{"compound": "ordered W0.5Mo0.5S1.5Se0.5", "space_group": "P3m1", "system": "+2% biaxial strain parallel to (0001)", "method": "GFN1-xTB (tight binding)", "volume [Å^3/atom]": 18.3}
{"compound": "As4B2Ba3", "space_group": "P2_12_12_1", "system": "external pressure of 6 GPa", "method": "DFT (PBEsol)", "volume [Å^3/atom]": 25.4}
{"compound": "AuInO", "space_group": "Cmme", "method": "MACE-MPA-0 (machine-learned potential)", "volume [Å^3/atom]": 21.6}
{"compound": "bcc tungsten", "system": "+2% biaxial strain parallel to (001)", "method": "DFT (PBEsol)", "volume [Å^3/atom]": 16.1, "experiment": "unstrained W (Im-3m): volume 15.85 Å³/atom (298 K, diffraction)"}